First-principles data

crystal; space group; system; functional; remark; highest-frequency Γ mode without LO–TO splitting [cm^-1]; expt.
BaLaPd2P2; P-3m1, no. 164; -; r²SCAN; without LO-TO splitting; 272; -
TiPt5P; P4/mmm, no. 123; -; r²SCAN; without LO-TO splitting; 344; -
P; P2/m; -; rVV10; without LO-TO splitting; 449; P (orthorhombic A17 black phosphorus, Cmce): highest zone-centre phonon 467 cm⁻¹ (Raman)
SrNiSeO6; P312, no. 149; in the unit cell of SrNiTeO6; GGA-PBEsol; without LO-TO splitting; 663; -
Ti2PtNiGe2; R3m, no. 160; -1% uniaxial strain parallel to [0001]; GGA-PBEsol; without LO-TO splitting; 299; -
NaAlH4; Cmcm, no. 63; in the unit cell of NaGaH4; GGA-PBEsol; without LO-TO splitting; 1797; unstrained NaAlH4 (I41/a): highest zone-centre phonon 1762 cm⁻¹ (Raman)
scheelite LuNbO4; I4_1/a, no. 88; -; r²SCAN; without LO-TO splitting; 799; -
SnGe3; R-3m, no. 166; -; r²SCAN; without LO-TO splitting; 281; -
MgCd2Zn4O7; Cm, no. 8; +0.5% (001) biaxial strain; HSE; without LO-TO splitting; 567; -
Ti3Ru2Ga; P4/mmm, no. 123; in the unit cell of Ti3Fe2Ga; HSE; without LO-TO splitting; 364; -
YGaO3; R32, no. 155; -; r²SCAN; without LO-TO splitting; 650; -
Ti2N2S; I4/mmm, no. 139; -; WC; without LO-TO splitting; 654; -
Cs3NaTe; Pm-3m, no. 221; -; GGA-PBEsol; without LO-TO splitting; 89; -
PdSe2F; C222_1, no. 20; uniaxial strain ∥ [100]: +3%, transverse dimensions constant; GGA-PBEsol; without LO-TO splitting; 307; -
Sr2SeH2; P-3m1; -; optB88-vdW; without LO-TO splitting; 892; -
α-Sb2Te3; -; +3.6% [11-20]/[0001] shear strain; BEEF-vdW; without LO-TO splitting; 162; unstrained Sb2Te3 (rhombohedral, R-3m): highest zone-centre phonon 165 cm⁻¹ (Raman spectroscopy)